Simulation summary

w-BN (P63mc) | PBEsol0 | calculated bandgap 7.27 eV [observed: BN (hexagonal, P63/mmc): band gap 6.4 eV (approximate)]
MoRh (R-3m) | PET-OMAD-S (machine-learned potential) | softest optical mode frequency at q = 0 (negative if unstable) 113.9 cm⁻¹
CoNiCu4 (R-3m) | WC | electronic DOS in a window of about ±0.2 eV centered on the Fermi energy 1.216 states/eV per atom | spin polarization ratio near the Fermi energy -55.98 % | maximum spin magnetic moment on a single atom 1.517 Bohr magnetons
Ag3CuI4 (P-43m), +0.8% biaxial strain in the (110) plane | r2SCAN | calculated bandgap 1.50 eV
Au2InSnSb2 (R3m), -1.5% uniaxial strain along [0001] | PBE+D3(BJ) | electronic DOS in a window of about ±0.2 eV centered on the Fermi energy 0.414 states/eV per atom
MgZrOs2C4 (P4mm) | PET-OMAD-S (machine-learned potential) | single-crystal elastic constant C44 27.31 GPa
3C-SiC (F-43m), +3% biaxial strain in the (001) plane, other dimensions held | PET-OMat-S (machine-learned potential) (remark: without LO-TO splitting) | highest optical phonon frequency at Γ 725 cm⁻¹ [observed: unstrained SiC (3C (zinc blende), F-43m): highest zone-centre phonon 797.5 cm⁻¹ (292 K, FTIR reflectance)]
Al2PSb (P3m1), -0.5% uniaxial strain along [11-20] | HSE06@PBE | calculated bandgap 0.91 eV
Zr4Ge3Sn (P3m1), +2.4% biaxial strain in the (0001) plane | PBEsol | electronic DOS in a window of about ±0.2 eV centered on the Fermi energy 0.713 states/eV per atom | strain energy per atom 9.225 meV/atom | direction-averaged in-plane stress σ_ip (positive for tension) 3.093 GPa
L12 Pt3Al, -1.5% uniaxial strain along [110] | PBEsol | crystallographic density D_x 17.65 g/cm^3 | average nearest-neighbor distance ⟨d_NN⟩ 2.695 angstrom | distance from aluminum to the closest atom in its first coordination shell 2.695 angstrom | maximum distance from Al to its first-shell neighbors 2.743 angstrom | average transverse strain 0.454 % [observed: unstrained Pt3Al (phase not stated): density 17.453 g/cm³ (X-ray)]
ordered Ge0.5Si0.5O2 (P21), +1% uniaxial strain along [100] | HSEsol | calculated lowest direct bandgap 6.442 eV
HfSiS (P4/nmm) | PBE | single-crystal elastic constant C44 92.09 GPa | Poisson's ratio (Voigt–Reuss–Hill average) 0.227 | longitudinal sound speed in the polycrystalline material 5.774 km/s | polycrystalline transverse sound velocity 3.433 km/s | θ_D from elastic constants 442.0 K
ordered Si0.5Ge0.5 (I-4m2) | rSCAN | electronic DOS in a window of about ±0.2 eV centered on the Fermi energy 0.340 states/eV per atom | Fermi velocity averaged over the Fermi surface 13.72 10⁵ m/s
Sn2LaNbO6 (P4/mmm) | SCAN (remark: doubtful: it includes the strain energy of another functional's geometry) | formation energy per atom -1.88 eV/atom
L12 AuAg3 (Pm-3m) | PBEsol | electronic DOS in a window of about ±0.2 eV centered on the Fermi energy 0.261 states/eV per atom | G_H 35.68 GPa | Young's modulus E in the Hill approximation 98.23 GPa | single-crystal elastic constant C11 158.9 GPa | single-crystal elastic constant C12 119.5 GPa | single-crystal elastic constant C44 53.10 GPa
TaNiSi (F-43m) | PBEsol | electronic DOS in a window of about ±0.2 eV centered on the Fermi energy 0.716 states/eV per atom | Fermi velocity averaged over the Fermi surface 3.877 10⁵ m/s | G_H 78.88 GPa | Young's modulus E in the Hill approximation 209.4 GPa | single-crystal elastic constant C11 304.5 GPa | single-crystal elastic constant C12 151.6 GPa